hybrid DFT (HSE06) predicts that ordered Hf0.75Zr0.25PdGe (No. 6) (biaxial ε_∥ = -1%, (001) plane) has a volume of 16.6 Å³/atom.

PET-OMat-S (machine-learned potential) gives Co3 Ti5 (No. 123) a shear modulus (Hill average) of 57.92 GPa, a Young's modulus (Hill average) of 153.2 GPa, an elastic constant C11 of 228.0 GPa, an elastic constant C12 of 114.1 GPa, an elastic constant C13 of 105.3 GPa and an elastic constant C33 of 197.0 GPa.

SevenNet-l3i5 (machine-learned potential) predicts that Cd5 Mg1 S5 Se1 (No. 156) has a volume of 26.3 Å³/atom.

DFT (r2SCAN) gives Ta2Mo4C3 (C2/m) a lattice constant a of 10.88 Å, a lattice constant b of 3.071 Å, a lattice constant c of 7.134 Å, a density of 11.14 g/cm³, a mean distance to the nearest neighbour of 2.129 Å and a β of the conventional cell of 102.0 °.

DFT (LDA) gives Cu1 Ta3 (No. 65) (at a pressure of 8 GPa) a calculated band gap of 0.00 eV.

DFT (PBEsol) predicts that gamma-Ni2SiO4 (uniaxially strained by -1.5% along [111], zero transverse strain) has an electron effective mass of 1.05 m_e.

SCAN+rVV10 predicts that ordered ZnW0.5Mo0.5N2 (No. 187) has a hole mass (harmonic mean over directions) of 0.715 m_e.

DFT (r2SCAN) predicts that TiAl2 (Pmmn) has a volume of 16.4 Å³/atom. In the lab, TiAl2 (Cmmm) shows a volume of 16.09 Å³/atom (diffraction).